Pt4NiGe5 (space group P3m1) by DFT-PBEsol (remark: doubtful: it includes the strain energy of another functional's geometry) -> formation energy -0.33 eV per atom
HfSiO₄ (space group P-42₁m, No. 113) by DFT-PBE -> formation energy -2.93 eV per atom; vs experimental value: HfSiO4 (I41/amd): formation enthalpy -2050 kJ/mol (powder, 298 K, drop solution calorimetry)
NbCoSi (space group P-62m, No. 189) by rSCAN (remark: doubtful: it includes the strain energy of another functional's geometry) -> formation energy -0.58 eV per atom
Pt₂AgCu₃ (space group Pm, No. 6) by revPBE (remark: doubtful: it includes the strain energy of another functional's geometry) -> formation energy -0.02 eV per atom
NbCo₂ (space group Fd-3m, No. 227) by LAK (remark: doubtful: it includes the strain energy of another functional's geometry) -> formation energy 0.30 eV per atom; vs experimental value: formation enthalpy -13.7 kcal/mol (298 K)
ZrS₂ (space group Pca2₁, No. 29) by DFT-PBE (remark: doubtful: it includes the strain energy of another functional's geometry) -> formation energy -1.53 eV per atom; vs experimental value: ZrS2 (P-3m1): formation enthalpy -135.3 kcal/mol (298 K)
MgHgSeTe (space group Pmm2, No. 25) by PET-MAD-S 1.6 (machine-learned potential) -> formation energy -0.73 eV per atom
ZrNb₂MoN₄ (space group P3m1, No. 156) by DFT (LDA) (remark: doubtful: it includes the strain energy of another functional's geometry) -> formation energy -1.33 eV per atom
cubic PbZrO3 (space group Pm-3m) by DFT-r2SCAN -> formation energy -2.71 eV per atom
Mg2SnGeN4 (space group Pc) by PET-MAD-S 1.6 (machine-learned potential) -> formation energy -0.64 eV per atom
Ti₄CrBi₂ (space group I4/mcm, No. 140) by DFT-PBE -> formation energy -0.22 eV per atom
Pb₂AlNbO₆ (space group P4/mmm, No. 123) by DFT (LDA) -> formation energy -2.53 eV per atom
In₆As₅N (space group P31m, No. 157) by MACE-MPA-0 (machine-learned potential) -> formation energy -0.17 eV per atom
PbZnSSe (space group Amm2, No. 38) by rev-vdW-DF2 -> formation energy -0.38 eV per atom
PtAg (space group P6₃/mmc, No. 194) by TPSS -> formation energy -0.05 eV per atom
Sr₂ZrTiO₆ (space group Pmm2, No. 25) by DFT-PBE -> formation energy -3.18 eV per atom
KYSn2O6 (space group P4/mmm) by DFT-PBEsol -> formation energy -2.15 eV per atom
Na₄Mn₄PAs₃ (space group Pmm2, No. 25) by r2SCAN+rVV10 (remark: doubtful: it includes the strain energy of another functional's geometry) -> formation energy -0.40 eV per atom
MoSeTe (space group P-6m2, No. 187) by revPBE (remark: doubtful: it includes the strain energy of another functional's geometry) -> formation energy -0.40 eV per atom
Ti₂Ru₄PtAl₃ (space group R3m, No. 160) by DFT (LDA) -> formation energy -0.88 eV per atom
SiC (space group P6₃/mmc, No. 194) by RPBE -> formation energy 0.52 eV per atom; vs experimental value: SiC (β, cubic, F-43m): formation enthalpy -65.3 kJ/mol (298 K)
WSnSe4 (space group P3m1) by rev-vdW-DF2 -> formation energy -0.21 eV per atom
Cr₃Mn₃Zn₂C₂ (space group P4mm, No. 99) by MACE-MPA-0 (machine-learned potential) -> formation energy -0.01 eV per atom
Hf3SnO8 (space group P4/mmm) by DFT-PBE -> formation energy -2.86 eV per atom